Calculated properties

According to DD-r²SCANH, monoclinic InMoO4F (space group C2/m) has a theoretical band-gap energy of 7.4 eV. According to MACE-MPA-0 (machine-learned potential), Ag2ZnSiO4 (space group I-42m) has a bulk modulus of 103 GPa. According to r2SCAN, GaAl2As3 (space group I-4m2) (-1.2% biaxial strain in the (110) plane) has a strain along the (110) plane normal of 1.094 %. According to SevenNet-0+D3(BJ) (machine-learned potential), tetragonal ScZr2NbO8 (space group I-4) (remark: without LO-TO splitting) has a maximum zone-center phonon frequency (no LO-TO splitting) of 762 cm-1. According to LDA, ZB InP (biaxial ε∥ = -2.25%, (110) plane) has a volume per atom of 24 A^3/atom. In the lab, unstrained InP (F-43m) shows a volume of 25.41 Å³/atom (diffraction). According to PBEsol+DMFT, tetragonal NbZn2Al (space group P4/mmm) has a largest long-lived d-shell local moment in the paramagnetic state of 0.018 μB, an instantaneous d-shell moment (maximum over sites) of 1.718 μB and a mass enhancement m*/m of 1.083. According to MACE-MPA-0 (machine-learned potential), Mo2IrRh (space group P4/mmm) (+2.4% biaxial strain in the (001) plane) has a volume per atom of 15 A^3/atom. According to r²SCAN+SOC, cubic TiCuRhGa (space group F-43m) has a formation energy of -0.6 eV per atom. At the HSE06 level, tetragonal NaAlSnS4 (space group I-4) shows a lowest Γ-point phonon frequency excluding acoustic modes (imaginary reported as negative) of 88.21 cm-1. According to LDA, rhombohedral Hf2TaN2 (space group R3m) (remark: doubtful: it includes the strain energy of another functional's geometry) has a formation energy of -1.4 eV per atom. According to PBEsol, rhombohedral HgSe (space group R3m) has a lowest Γ-point phonon frequency excluding acoustic modes (imaginary reported as negative) of 20.44 cm-1, a direction-averaged lattice contribution to the thermal conductivity at room temperature of 1.042 W m⁻¹ K⁻¹, an in-plane (⊥ c) lattice thermal conductivity at room temperature of 0.972 W m⁻¹ K⁻¹, a κL along the c axis at room temperature of 1.180 W m⁻¹ K⁻¹ and a mean κ_lat of the monoisotopic crystal at room temperature of 1.044 W m⁻¹ K⁻¹. Experimentally, HgSe (F-43m) has a thermal conductivity of 0.01 W/(cm K), or 1 W/(m K) (300 K, lattice part) and a thermal conductivity of 1 W/(m K) (300 K). According to LDA, tetragonal Si5CGe4 (space group I-4m2) (external pressure of 12 GPa) has a volume per atom of 16 A^3/atom. At the MACE-MPA-0 (machine-learned potential) level, cubic MnGa (space group P2_13) (external pressure of 10 GPa) shows a lowest Γ-point phonon frequency excluding acoustic modes (imaginary reported as negative) of 76.32 cm-1. At the r²SCAN+rVV10 level, triclinic SbSeH (space group P-1) shows a lowest Γ-point phonon frequency excluding acoustic modes (imaginary reported as negative) of -51.59 cm-1. At the SG4 level, rhombohedral ordered Ga0.4Al0.6P (space group R3m) shows a formation energy of -0.4 eV per atom. According to PBEsol, TiIr2In (space group I4/mmm) has a formation energy of -0.6 eV per atom. At the PBEsol level, InAlPSb (space group Pmc21) shows a speed of sound (longitudinal, polycrystalline) of 4.673 km s⁻¹, a transverse wave speed cT in a polycrystalline solid of 2.535 km s⁻¹ and a Debye temperature from elastic constants of 281.0 K. According to PET-MAD-S 1.6 (machine-learned potential), LaSeF (space group Cmcm) has a volume per atom of 27 A^3/atom. According to PET-OMat-S (machine-learned potential), SrZrAu2 (space group P4/mmm) (on the lattice of SrZrPd2) (remark: without LO-TO splitting) has a maximum zone-center phonon frequency (no LO-TO splitting) of 164 cm-1. According to PBEsol, trigonal Y3Sc2InN6 (space group P3m1) has a hole conductivity effective mass (directional harmonic mean) of 0.424 m₀, an arithmetic mean of the Voigt and Reuss shear moduli of 117.2 GPa, a polycrystalline Young's modulus (Hill) of 289.7 GPa, a single-crystal elastic constant C11 of 351.5 GPa and a single-crystal elastic constant C12 of 105.5 GPa. According to r2SCAN, rhombohedral CuGeBiTe (space group R3m) has a volumetric mass density of 6.864 g/cm3, an average nearest-neighbor distance ⟨dNN⟩ of 2.612 angstrom, a lattice constant a of 4.337 angstrom, a c-axis length of 21.07 angstrom and an average nearest-neighbor distance at the 4-coordinate Bi site of 2.765 angstrom. According to PBEsol, tetragonal TlGe2Sb (space group I-42d) has a bulk modulus of 44 GPa. At the r2SCAN level, In5P2As2Sb (space group Cm) (+1.6% uniaxial strain along [100]) shows a distance from P to its farthest first-shell neighbor of 2.596 angstrom and an average strain perpendicular to the loading direction of -0.369 %. At the r²SCAN+D4 level, CaIrO3-type MgSiO3 (-1% uniaxial strain parallel to [010]) (remark: without LO-TO splitting) shows a maximum zone-center phonon frequency (no LO-TO splitting) of 835 cm-1. In the lab, unstrained MgSiO3 (R-3) shows a highest zone-centre phonon of 802 cm⁻¹ (powder, 293 K, Raman spectroscopy).